Simulation summary

compound; symmetry; functional; atomic volume [Å^3/atom]; experimental value
FOSc; Pca21; r²SCAN; 11; FOSc (P21/c): volume = 11.46 Å³/atom (diffraction)
InO6TaTi; P42; r²SCAN; 12; -
AgCa2Ga; Fm-3m; GGA-PBE; 25; -
Cu2IrPt4Rh2; I4mm; r²SCAN+rVV10; 14; -
CdNaO6Sb3; P3; r²SCAN; 20; -
InLiMgPt; F-43m; r²SCAN; 17; -
O3Sb2; Fd-3m; r²SCAN+rVV10; 17; volume = 17.34 Å³/atom (diffraction)
NaPt2Zn3; P6/mmm; GGA-PBE; 18; -
BaCo2P2; I4/mmm; r²SCAN+rVV10; 18; -
beta-Ni3Sb; Fm-3m; r²SCAN; 13; Ni3Sb (Pmmn): volume = 13.02 Å³/atom (diffraction)
CsF5Ti; P4/mmm; GGA-PBEsol; 19; -
Cl6SrTi; P42/m; r²SCAN+rVV10; 27; -
Cl4Pu; I41/amd; r²SCAN+rVV10; 26; -
B2 LuMg; Pm-3m; r²SCAN; 26; volume = 25.33 Å³/atom (diffraction)
Y2Al2O5Cl2; I4/mmm; r²SCAN+D4; 15; -
Ba9F14H4; I4mm; r²SCAN; 20; -